Computed values

Within PET-OMAD-S (machine-learned potential), AlCl3 (R-3c, #167) (remark: without LO-TO splitting) is found to have a highest zone-center phonon frequency of 365 cm-1. SnGeSSe (R3m) was studied in PBEsol (remark: without LO-TO splitting), where its highest zone-center phonon frequency equals 205 cm-1. B2AsSb (P-4m2, #115) (at 8 gigapascals) was studied in PBEsol (remark: without LO-TO splitting), where its highest zone-center phonon frequency equals 718 cm-1. Within PBEsol, TiTa2VC4 (P4/mmm, #123) (remark: without LO-TO splitting) is found to have a highest zone-center phonon frequency of 686 cm-1. rock-salt PbSe (Fm-3m) was studied in PBE (remark: without LO-TO splitting), where its highest zone-center phonon frequency equals 31 cm-1. In experiments on PbSe (Fm-3m), the zone-centre TO phonon is 44 cm⁻¹ (NaCl type, 77 K). Within PBEsol, LiRhO2 (R-3m, #166) (remark: without LO-TO splitting) is found to have a highest zone-center phonon frequency of 820 cm-1. Within PBEsol, GaP (remark: without LO-TO splitting) is found to have a highest zone-center phonon frequency of 357 cm-1. Measurements on GaP (F-43m) find a highest zone-centre phonon of 366 cm⁻¹ (300 K, infrared reflectivity). Within vdW-DF-cx, HfNiSi (F-43m) (remark: without LO-TO splitting) is found to have a highest zone-center phonon frequency of 311 cm-1. Within GFN1-xTB (tight binding), Ru (at 4.5 gigapascals) (remark: without LO-TO splitting) is found to have a highest zone-center phonon frequency of 219 cm-1. Within PET-OMat-S (machine-learned potential), Ti2CuAl (I4/mmm, #139) (remark: without LO-TO splitting) is found to have a highest zone-center phonon frequency of 355 cm-1. CaCN2 (R-3m, #166) was studied in PBEsol (remark: without LO-TO splitting), where its highest zone-center phonon frequency equals 2085 cm-1. In experiments on it, the highest zone-centre phonon is 2031 cm⁻¹ (powder, IR absorption). NiCoSi2 (P4/mmm, #123) (fixed RuCoSi2 cell) was studied in LDA (remark: without LO-TO splitting), where its highest zone-center phonon frequency equals 358 cm-1. Within PET-OMAD-S (machine-learned potential), low cristobalite (SiO2) (remark: without LO-TO splitting) is found to have a highest zone-center phonon frequency of 1165 cm-1. As measured, SiO2 (P41212) has a highest zone-centre phonon of 1196 cm⁻¹ (powder, infrared spectroscopy). cubic BaF2 was studied in PET-OMAD-S (machine-learned potential) (remark: without LO-TO splitting), where its highest zone-center phonon frequency equals 236 cm-1. In the lab, it shows a highest zone-centre phonon of 240.9 cm⁻¹ (fluorite, single crystal, 300 K, Raman spectroscopy). L12 Pd3Ti (Pm-3m) was studied in PET-OMAD-S (machine-learned potential) (remark: without LO-TO splitting), where its highest zone-center phonon frequency equals 210 cm-1. SrMg2N2 (P-3m1) (+0.8% uniaxial strain along [11-20]) was studied in PBEsol (remark: without LO-TO splitting), where its highest zone-center phonon frequency equals 486 cm-1.